Computed values

TiSTe (P3m1), free-standing 2D crystal, 3 layers by PBE+D3(BJ) (remark: doubtful) → WF 5.16 eV
orthorhombic TiNiSi (Pnma), (100)-oriented surface, 9.1 Å film by PBEsol → WF 4.76 eV
CsCl-type RhAl, (110)-oriented surface, 17.0 Å film by r2SCAN → WF 4.97 eV
BiVC2 (P3m1), sheet, 1 layer by PBE+D3(BJ) (remark: doubtful) → WF 4.29 eV
BaPb3 (R-3m), (0001) surface, 22.9 Å film by PBE → WF 3.16 eV
Sr$_2$CuO$_4$ (I4/mmm), (001)-oriented surface, 18.1 Å film by r2SCAN → WF 3.89 eV
Mo2ReS5Se, sheet by WC (remark: doubtful) → WF 4.43 eV
In2NSb (R3m), (11-20) surface, 5.8 Å film by RPBE (remark: doubtful) → WF 4.19 eV
CoNiSi$_2$ (P2$_1$), (001)-oriented surface, 13.4 Å film by r2SCAN → WF 4.82 eV
FeCo$_2$ (P$\bar{3}$m1), (0001)-oriented surface, 18.5 Å film by PBE → WF 4.99 eV
Mn$_2$AuAl (Pmmm), (110)-oriented surface, 4.5 Å film by PBEsol → WF 4.62 eV
α-NiS (P6$_3$/mmc), (10$\bar{1}$0)-oriented surface, 14.9 Å film by r2SCAN → WF 5.51 eV
2H-TaS$_2$, free-standing 2D crystal, 2 layers by PBE+D3(BJ) → WF 5.95 eV; vs experimental value: TaS2 (P63/mmc): work function 5.6 eV
ordered MnSi$_{0.5}$Ge$_{0.5}$ (P2$_1$), (100)-oriented surface, 4.6 Å film by LDA → WF 4.65 eV
yuanjiangite (AuSn), (10$\bar{1}$0)-oriented surface, 3.8 Å film by r2SCAN → WF 4.46 eV
Co$_2$HfSi$_2$ (I4/mmm), (100)-oriented surface, 5.6 Å film by optB86b-vdW → WF 4.70 eV
IrPd$_3$ (P$\bar{3}$m1), (10$\bar{1}$0)-oriented surface, 4.7 Å film by PBEsol → WF 5.41 eV
Ta$_2$W (Fmmm), (100)-oriented surface, 8.1 Å film by PBEsol → WF 3.96 eV
HfNi$_2$Si$_2$ (I4/mmm), (100)-oriented surface, 7.4 Å film by r2SCAN → WF 4.76 eV
HfZr, (11-20) film, about 8 Å thick by r2SCAN → WF 3.11 eV
alpha-Co (P6$_3$/mmc), (0001)-oriented surface, 9.9 Å film by PBE → WF 3.85 eV; vs experimental value: work function 5.1 eV (hcp, (0001) face, 300 K, photoemission)
AgCuAl$_2$ (R3m), (11$\bar{2}$0)-oriented surface, 8.6 Å film by r2SCAN → WF 4.11 eV
ordered Zr$_{0.5}$Ti$_{0.5}$Si (Pmn2$_1$), (100)-oriented surface, 7.5 Å film by LDA → WF 3.99 eV
L11 NiCu, (11$\bar{2}$0)-oriented surface, 4.9 Å film by r2SCAN (remark: doubtful) → WF 4.32 eV
MoSTe, Sb$_{Te}$ defect in a sheet, 25% Sb by PBE (remark: doubtful) → WF 5.56 eV
GaTe, Va$_{Ga}^{0}$ defect in a sheet, 36-atom cell by r²SCAN+D3(BJ) (remark: doubtful) → WF 5.36 eV
dhcp Al (P63/mmc), (0001) surface, 7.1 Å film by PBE → WF 3.85 eV; vs experimental value: Al (fcc, Fm-3m): work function 4.08 eV
IrCu2Al3 (Cmmm), (010) surface, 6.3 Å film by optB88-vdW → WF 4.69 eV
ordered Hf$_{0.5}$Ti$_{0.5}$Si (Pmn2$_1$), (100)-oriented surface, 7.4 Å film by PBE → WF 3.76 eV
Heusler Co2MnSi (Fm-3m), (110) surface, 5.9 Å film by LDA → WF 4.67 eV
TiWTaC$_3$ (P3m1), (11$\bar{2}$0)-oriented surface, 7.7 Å film by PBEsol → WF 4.18 eV
B2 AuMg (Pm$\bar{3}$m), (110)-oriented surface, 13.8 Å film by PBE+D3(BJ) → WF 4.16 eV